First-principles data

- C6HfSi5 (P3m1): GFN1-xTB (tight binding) (remark: doubtful) effective mass of electrons 3.30 m_0
- S2Se2SiSn, ultrathin sheet, under an in-plane biaxial strain of +1.2%: HSE06@PBE calculated min. direct gap 1.357 eV
- In8S3Se3Te2 (P3m1): r2SCAN+rVV10 harmonic mean of the directional hole effective masses 0.278 m_0
- AlAs3GaIn2Sb (Amm2), Amm2 ordering, 100% unlike pairs: PET-MAD-S 1.6 (machine-learned potential) V/N 27.0 Å³/atom
- Ge6PbSi5 (P-4m2): PBEsol calculated VBM–CBM gap 0.00 eV
- BeCd4S8Zn3 (Pm): LDA effective mass of electrons 0.17 m_0
- Co3NiSi4 (R3), (0001) in-plane biaxial strain of +3%, no out-of-plane cell relaxation: PBE (remark: doubtful) energy relative to the unstrained structure 27.67 meV/atom
- CaO2RuSe (P4/mmm), at a pressure of 10 GPa: PET-OMat-S (machine-learned potential) V/N 15.0 Å³/atom
- rock-salt NV: PBE elastic constant C44 129.8 GPa, νH 0.280, isotropic aggregate VP 9.293 km/s, shear sound speed (polycrystalline) 5.134 km/s, elastic Debye temperature θD 826.7 K [experimental value: Debye temperature = 420 K (calorimetric); NV (Fm-3m): Poisson's ratio = 0.256 (film, VRH average of measured elastic constants); NV (cubic, Fm-3m): C44 = 138 GPa (epitaxial single-crystal film on MgO(001), 1.2 um thick, SAW velocity directional variation)]
- Cu5Pd (C2/m): MEAM (force field) V/N 12.1 Å³/atom
- AsBrHg2 (P3m1): PBE (remark: without LO-TO splitting) highest Γ-point phonon frequency 182 cm-1
- AgIrTi6 (Pm-3): PBE (remark: doubtful: it includes the strain energy of another functional's geometry) formation energy per atom -0.25 eV atom⁻¹
- Al2Ga2InN5 (R3m), -0.8% (11-20) biaxial strain: r2SCAN harmonic mean of the directional hole effective masses 0.693 m_0, energy relative to the unstrained structure 1.983 meV/atom, mean in-plane stress σ∥ (positive = tensile) -3.219 GPa
- S6SnTa3 (P63/mcm): LDA V/N 20.0 Å³/atom
- GaInO3 (C2/m): PBEsol (remark: doubtful) harmonic mean of the directional hole effective masses 0.619 m_0
- TiTaC2 (P4/mmm): PBE formation energy per atom -0.84 eV atom⁻¹
- MgRh2ScY4 (R-3m): PET-OMat-S (machine-learned potential) B0 62 GPa
- rock-salt ClRb: GW (G0W0 from PBEsol) calculated VBM–CBM gap 7.81 eV [experimental value: band gap = 8.3 eV]
- Zr3Si3N8 (R-3m): PBEsol lowest optical phonon frequency at Γ (imaginary shown as negative) 120.4 cm-1, average electronic part of the relative permittivity 8.919, long-wavelength index of refraction (isotropic average) 2.986
- PtNi3Cu2Al4 (P3m1), +0.5% biaxial strain in the (10-10) plane: PBEsol c-axis lattice parameter 9.859 angstrom, crystal density 7.351 g/cm³, nearest-neighbor distance averaged over all atoms 2.393 angstrom, distance from platinum to the closest atom in its first coordination shell 2.528 angstrom, longest Pt bond length in the first coordination shell 2.778 angstrom, εzz (z normal to the (10-10) plane) -0.484 %
- S2W (P63/mmc), -2% (0001) biaxial strain: LDA calculated min. direct gap 2.109 eV [experimental value: unstrained S2W (P63/mmc): smallest direct gap = 1.98 eV (300 K, A exciton transition energy, exciton binding not added)]
- MgZnO2 (C2/m), at 2.5 GPa: r2SCAN+D3(BJ)-ATM calculated VBM–CBM gap 3.09 eV [experimental value: MgZnO2 (alloy, P63mc): band gap = 4.5 eV (film)]
- W2MoTaN4 (P3m1), -2.4% uniaxial strain along [1-100]: PBEsol V/N 10.0 Å³/atom
- HfS2, ultrathin sheet: MS2 lowest optical phonon frequency at Γ (imaginary shown as negative) 143.9 cm-1
- beta1-NiZn, -2.4% (001) biaxial strain: rSCAN average DOS within approximately ±0.2 eV of the Fermi level 0.316 states/eV per atom, mean carrier speed at the Fermi energy 7.553 10⁵ m/s
- Si5Sn3 (P-43m), at the lattice parameters of Sn3Ge5: HSE03 calculated VBM–CBM gap 0.64 eV
- C2NTa6 (P312): PBE unit-cell edge length a 5.379 angstrom, c-axis lattice parameter 4.944 angstrom, crystal density 15.06 g/cm³, nearest-neighbor distance averaged over all atoms 2.176 angstrom, distance from tantalum to the closest atom in its first coordination shell 2.174 angstrom, longest Ta bond length in the first coordination shell 2.186 angstrom
- MoTi (C2/m), +1.5% uniaxial strain parallel to [001]: LDA V/N 15.2 Å³/atom
- Cd4SeTe3 (P-43m), (111) in-plane biaxial strain of +3%, no out-of-plane cell relaxation: LDA nearest-neighbor distance averaged over all atoms 2.739 angstrom, distance from selenium to the closest atom in its first coordination shell 2.686 angstrom, longest Se bond length in the first coordination shell 2.703 angstrom
- InSbSeTe2, ultrathin sheet, at the lattice parameters of BiSbSeTe2: PBE (remark: doubtful: the gap is so narrow that the bands may be crossed or inverted) calculated min. direct gap 0.160 eV
- monoclinic B3Ni4: CHGNet 0.3.0 (machine-learned potential) V/N 8.5 Å³/atom [experimental value: volume = 8.52 Å³/atom (diffraction)]
- CrSr2Te6Ti (P-3m1): PBE magnetization M 0.28 μ_B/atom